{"formula": "KCdCO₃F", "sg": "P6̄c2", "xc": "evGW@r²SCAN", "computed largest energy gap near the Fermi level [eV]": 6.560, "computed highest occupied to lowest unoccupied eigenvalue gap [eV]": 6.560, "measured": "KCdCO3F (P-6m2): optical gap 5.46 eV (powder, UV-vis diffuse reflectance)"}
{"formula": "cesium potassium silver antimonide (Cs₃K₂AgSb₂)", "sg": "R3̄m", "case": "Au-on-Ag substitution, 1 out of 4", "xc": "r²SCAN+rVV10", "computed largest energy gap near the Fermi level [eV]": 1.602, "computed highest occupied to lowest unoccupied eigenvalue gap [eV]": 1.602}
{"formula": "Al2GaP2As", "sg": "Imm2", "case": "Sn substituting for Al (next to 2 As and 2 P), 1 in 10", "xc": "WC", "computed largest energy gap near the Fermi level [eV]": 1.309, "computed highest occupied to lowest unoccupied eigenvalue gap [eV]": 0.000}
{"formula": "NaBa₄CuC₂O₁₀", "sg": "I4̄2m", "xc": "evGW0@r²SCAN", "computed largest energy gap near the Fermi level [eV]": 3.916, "computed highest occupied to lowest unoccupied eigenvalue gap [eV]": 3.916}